First-principles data

| Formula | Space group | Case | Functional | Remark | Computed band gap [eV] | experiment |
|---|---|---|---|---|---|---|
| As3 Cu1 Ge2(100) surface | #44 | 7.9 Å film | r²SCAN | - | 0.00 | - |
| N1 Sr1(110) surface | #12 | 9.0 Å film | optB88-vdW | - | 0.00 | - |
| Ag1 Zr4 | #139 | - | HISS | - | 0.00 | - |
| MgPt2Al | P4/mmm | (110) surface, 10.2 Å film | HSE | - | 0.00 | - |
| Co3Pt4Ni | I4/mmm | (100) surface, 5.7 Å film | HISS | - | 0.00 | - |
| S3 Sc2(10-10) surface | #167 | 3.7 Å film | r2SCAN+rVV10 | - | 2.73 | bulk S3 Sc2 (Fddd): band gap = 2.53 eV (powder, diffuse reflection spectroscopy) |
| CaAg2S2 | P-3m1 | - | GW (G0W0@r2SCAN) | - | 1.74 | - |
| Hf1 S8 Ti1 Zr2 | #3 | - | r2SCAN+D3(BJ) | - | 0.84 | - |
| Mg4 Mn1 S1 Te4(100) surface | #82 | 9.8 Å film | PBEsol+DMFT | - | 1.57 | - |
| PdAu2Al6 | Immm | (100) surface, 4.2 Å film | GGA-PBEsol | - | 0.00 | - |
| CaLa4Zn5 | P4/mmm | (110) surface, 5.2 Å film | GGA-PBEsol | - | 0.00 | - |
| Nb2 Ni1 S6 | #12 | freestanding sheet, 1 layer | PBEsol+DMFT | - | 0.00 | - |
| Cd1 Pb3 S2 Se2 | #166 | - | HISS+SOC | - | 0.69 | - |
| Co8 Fe5 Ni2 Ru1 | #42 | - | GGA-PBEsol | - | 0.00 | - |
| Al1 Fe1 O4(110) surface | #109 | 8.7 Å film | BEEF-vdW | not the ground state | 0.27 | - |
| Cs2RbScF6 | Fm-3m | (110) surface, 6.6 Å film | HSE | - | 7.04 | - |